Calculated properties

wurtzite CdS
functional: DFT (LDA)
remark: without LO-TO splitting
highest optical phonon frequency at Γ: 307 cm-1
experiment: CdS (F-43m): highest zone-centre phonon = 246 cm⁻¹ (film, 4.1 nm, 100 K, in situ resonant Raman)

CsLiSO4 (Pnma)
functional: r2SCANh
mean atomic volume: 16.0 A^3/atom
experiment: volume = 16.19 Å³/atom (diffraction)